Crystal & Symmetry & Case & Method & Result & observed \\
\hline
Mg2 N1 Na1 P2 Th1 & P4/nmm & - & HSE & theoretical band gap 2.10 eV & - \\
Ni1 P6 Ru1 & C2/m & - & r²SCAN & mass per unit volume 4.63 g/cm^3; energy relative to the most stable decomposition products 31 meV/atom; cohesion energy 4.37 eV atom⁻¹; total density of states (TDOS) at E$_{F}$ 0.07 per eV per atom & - \\
As2 F6 Mg3 O6 Sb2 & Fmm2 & - & r2SCAN+rVV10 & bulk modulus B$_{0}$ 78 GPa & - \\
Cl3 Os1 & P6$_{3}$/mcm & - & r2SCAN+D3 & atomic volume 22.7 Å3/atom & - \\
B1 Cu1 Ga2 Mg1 N8 Si3 & Pc & Fe incorporated on the Ga sublattice & r2SCAN, against HSE06's band edges & acceptor level position above E$_{v}$ 1.85 eV; depth ΔE of the deepest defect level from the closer of E$_{c}$ and E$_{v}$ 1.75 eV & - \\
Al2 Cu1 Na1 S4 & Pc & - & r²SCAN & mass per unit volume 2.71 g/cm^3; energy relative to the most stable decomposition products 40 meV/atom; cohesion energy 4.15 eV atom⁻¹ & - \\
IrZn & P-6m2 & - & r²SCAN & magnetization M 0.00 Bohr magnetons per atom & - \\
Co5 Fe1 Ge3 & P6$_{3}$/mcm & - & r²SCAN & E$_{f}$ 0.01 eV atom⁻¹ & - \\
Al1 Cl18 In2 Tl3 & P2$_{1}$2$_{1}$2 & - & r²SCAN & E$_{f}$ -1.17 eV atom⁻¹ & - \\
Cu2 Ge1 O3 & Cc & neutral O vacancy defect & r²SCAN & change in total cell magnetization due to one vacancy 0.00 μ_B & - \\
Gd1 Ni3 & R$\bar{3}$m & - & r²SCAN & atomic volume 14.3 Å3/atom & volume 14.70 Å³/atom (diffraction) \\
Cl2 In1 Tl1 & Fm$\bar{3}$m & - & HSE & theoretical direct band gap 2.12 eV & - \\
La2 O2 Te2 Zn1 & P$\bar{4}$m2 & - & HSEsol & magnetization M 0.00 Bohr magnetons per atom & - \\
Ni17 Ru3 Y4 & P$\bar{6}$2m & (21$\bar{3}$0) slab & r²SCAN & surface energy σ 2.18 J m⁻² & - \\
CrFe2 & P-3m1 & (20-21) surface & r²SCAN & surface energy σ 2.31 J m⁻² & - \\
As1 Nb2 Si3 & Cmcm & - & r²SCAN & atomic volume 15.6 Å3/atom & - \\
Ge4 Pt4 Zn3 & R$\bar{3}$m & interstitial H & r²SCAN & change in total cell magnetisation on addition of one hydrogen atom 0.00 μ_B & - \\
Cu3 Hf1 O12 Ta3 & R$\bar{3}$ & - & r²SCAN & atomic volume 11.5 Å3/atom & - \\
Ni2Ir3B3 & Imm2 & - & r²SCAN & bulk modulus B$_{0}$ 304 GPa & - \\
Ra2Ba2O(O2)3 & P2/m & - & r2SCAN+rVV10 & bulk modulus B$_{0}$ 75 GPa & - \\
O13 Te5 Y2 & P$\bar{1}$ & - & HSE & theoretical direct band gap 4.29 eV & - \\
Ba1 Hg1 Pt8 Si8 & P1 & - & r²SCAN & mass per unit volume 10.80 g/cm^3; energy relative to the most stable decomposition products 15 meV/atom; cohesion energy 5.47 eV atom⁻¹; total density of states (TDOS) at E$_{F}$ 0.14 per eV per atom & - \\
skippenite (Bi2TeSe2) & R-3m & - & r2SCAN+rVV10 & mass per unit volume 7.53 g/cm^3; energy relative to the most stable decomposition products 40 meV/atom; cohesion energy 2.93 eV atom⁻¹ & density 7.94 g/cm³ (skippenite, calculated from X-ray cell) \\
Hf7 N14 Na1 Sc6 & R$\bar{3}$ & (3$\bar{1}$$\bar{2}$4) slab & r²SCAN & vacuum work function 1.97 eV & - \\